- CaCu6Sb4 (P3), neutral Sb vacancy (7-fold site), 33-atom cell: LDA density of states within about 0.4 eV of the Fermi energy 0.329 states/eV per atom
- La8CuSn2 (P-1), Sb substituting for Sn, 1 in 6: PBEsol density of states within about 0.4 eV of the Fermi energy 1.189 states/eV per atom
- In₅Ga₃PAs₇ (Pmm2): LDA calculated E_LUMO − E_HOMO 0.019 eV
- Pd₂CuIn (P3m1): r2SCAN+SOC density of states within about 0.4 eV of the Fermi energy 0.508 states/eV per atom
- SrMgZn₂F₈ (Cmmm), Ga_{Zn}, 1 in 8: r2SCAN (remark: doubtful: a missing or small moment may come from starting with too little spin, or none) energy of substitution 1.64 eV
- skippenite (Bi₂Se₂Te), Cl_{Te}, 14.3% Cl: r2SCAN-L calculated widest band gap in the vicinity of the Fermi level 0.863 eV, calculated E_LUMO − E_HOMO 0.000 eV [experiment: undoped Bi2Se2Te (alloy, R-3m): band gap 0.25 eV (ARPES at 10-80 K)]
- Ca₆Ag₁₆N (Im3̄m), Va_{Ag} (q = 0) (6-fold site), 46-atom cell, from the pure elements: PBEsol defect formation energy 0.79 eV
- MgRuNiAl (F-43m), (110) surface, 4.2 Å film: MVS density of states within about 0.2 eV of the Fermi energy 1.347 states/eV per atom
- half-Heusler NbIrGe (F-43m): MN12-SX calculated widest band gap in the vicinity of the Fermi level 1.540 eV, calculated E_LUMO − E_HOMO 1.540 eV
- Cs₂LaRuO₆ (I4/mmm): r2SCAN density of states within about 0.4 eV of the Fermi energy 0.576 states/eV per atom
- IrRh2Zn (I4/mmm): optPBE-vdW volume 14.2 Å³ per atom
- Cd₃HgZn₄Te₈ (R3m), Ga_{Zn} (site 2 of 4), 1 in 12: BEEF-vdW (remark: doubtful: the moment doesn't fit the electron count, so bands are partly filled on this k-mesh) total spin moment per cell 0.669 μB, highest spin moment of any atom 0.124 μB
- Li₂PdI₆, 2D slab: AM05 IP 6.10 eV
- LaLuTa₂N₄O₂ (Fmm2): r2SCAN average electron effective mass 0.46 mₑ
- Ti4CuAl3 (R3m): EAM (force field) volume 16.9 Å³ per atom
- MgHg₃Te₄ (P4̄3m), Ag_{Hg}, 1 in 12: r2SCAN lattice constant a 6.525 angstrom, average nearest-neighbor distance at the 4-coordinate dopant site 2.770 angstrom, relative variation of the volume per atom -0.881 %
- Ag₄Cd₂SiGeS₈ (Pm): r2SCAN density 4.654 g cm⁻³, average nearest-neighbor distance 2.309 angstrom, lattice constant a 6.632 angstrom, unit-cell edge length b 7.721 angstrom, unit-cell parameter c 7.062 angstrom, conventional unit-cell parameter β 90.19 degrees
- CrAl₄ (I4/m): PBEsol shear sound speed (polycrystalline) 2.780 km/s, Debye temperature from elastic wave velocities 385.7 K
- CsTl2NbTeSe3 (Cm): HSE06 mixing energy relative to CsTl₂NbTe₄ and CsTl₂NbSe₄ in the I4̄2m structure -5.036 meV/atom
- U₄O₈BrCl₃, 2D slab: HSE06 calculated electronic band gap 2.37 eV
- Ba₂Au₃Ge (Pmm2), Ge_{Au} (q = 0) (next to 1 Au and 2 Ge), 24-atom cell: r2SCAN+D3(BJ) density of states within about 0.4 eV of the Fermi energy 0.474 states/eV per atom
- AuCuSn₂ (101̄0) (P3̄m1), 3.7 Å film: LDA density of states within about 0.2 eV of the Fermi energy 0.590 states/eV per atom
- CsYbI₃ (001) (Pnma), 8.3 Å film: HSE12 (remark: 4f levels left out) calculated electronic band gap 5.13 eV
- Pd₂Si (110) (Fm3̄m), 12.0 Å film: HISS work function φ 4.88 eV [experiment: Pd2Si (P-62m): work function 5.1 eV]
- PtPdNi₆ (Pmm2): r2SCAN total magnetic moment per atom 0.67 μB per atom
- Ga₇N₂P₂As₃ (P1), O_{N} (site 2 of 2), 1 in 4: LDA (remark: doubtful: it includes the strain energy of another functional's geometry) energy of substitution -1.86 eV
- NiAuSnBi (P3m1): r2SCAN lattice constant a 4.234 angstrom, unit-cell parameter c 5.420 angstrom, density 11.51 g cm⁻³, average nearest-neighbor distance 2.663 angstrom, smallest interatomic separation 2.628 angstrom
- Pd₂AuCuSn₄, thin (101̄0)-oriented layer, about 11 Å thick, with In for the outermost Sn: r2SCAN work function φ 4.07 eV
- ZrRhCuIn, thin (110)-oriented layer, about 9 Å thick, with Ag for the outermost Cu: HSE06 density of states within about 0.2 eV of the Fermi energy 0.510 states/eV per atom
- Li₂ZrO₃ (010) (Cmmm), 4.7 Å film: HSE06 calculated minimum direct band gap 5.789 eV [experiment: bulk Li2ZrO3 (C2/c): smallest direct gap 5.5 eV (powder, UV-vis diffuse reflectance)]
- YTaO₄ (I4₁/amd): HSE06 average electron effective mass 0.58 mₑ
- PdNi₂B (Cmcm): HSE06 (remark: doubtful: it relaxed to a cell whose proportions differ from the given one's by over 8%) volume 10.3 Å³ per atom